First-principles data

Formula & Symmetry & Case & Functional & Remark & Result & expt. \\
\hline
HfSiO$_{4}$ & Cmmm & - & PBE & - & density 7.232 g/cc; nearest-neighbor distance averaged over all atoms 1.862 Å; unit-cell edge length a 6.371 Å; length of lattice vector b 6.563 Å; lattice parameter c 2.971 Å; average nearest-neighbor distance at the 6-coordinate Hf site 2.066 Å & HfSiO4 (tetragonal, I41/amd): density 7 g/cm³ (298 K) \\
marcasite-type RuSb$_{2}$ & Pnnm & - & PBEsol & - & volume 21.0 Å³ per atom & volume 21.05 Å³/atom (diffraction) \\
Ta2Si3C3Sn2 & R3m & - & rev-vdW-DF2 & - & volume 15.3 Å³ per atom & - \\
TaRuSi & Ima2 & - & LAK & - & mean density of states in a window of roughly ±0.4 eV centred on E$_{F}$ 0.625 states/eV per atom & - \\
Fe$_{4}$Co$_{3}$Mn & P4/mmm & - & PBEsol & - & volume 11.0 Å³ per atom & - \\
Ru$_{4}$Ge$_{3}$Pb & R3 & - & PET-OMat-S (machine-learned potential) & without LO-TO splitting & top zone-centre optical mode 263 cm⁻¹ & - \\
GeSe$_{2}$ & P4$_{2}$/nmc & at the lattice parameters of GeS$_{2}$ & r2SCAN+rVV10 & - & calculated band gap E$_{g}$ 0.60 eV & unstrained GeSe2 (amorphous): optical gap 2.1 eV (298 K) \\
CdZn3S3Se & Pm & +1.5% biaxial strain in the (001) plane, other dimensions held & PBEsol & - & lowest ω$_{opt}$(Γ) (< 0 if imaginary) 51.51 cm⁻¹; mean clamped-ion dielectric constant 6.438; isotropically averaged refractive index n(λ → ∞) 2.537 & - \\
ordered Sr$_{0.5}$Ca$_{0.5}$Pt$_{5}$ & P6/mmm & - & LDA & - & calculated band gap E$_{g}$ 0.00 eV & - \\
PtS2 & - & sheet & PW91 & - & ionization potential (IP) 6.42 eV & - \\
Cd$_{3}$Ga & R-3m & - & PBE & - & formation energy 0.03 eV per atom & - \\
NbWCSi & Pmm2 & - & MACE-MPA-0 (machine-learned potential) & - & volume 13.4 Å³ per atom & - \\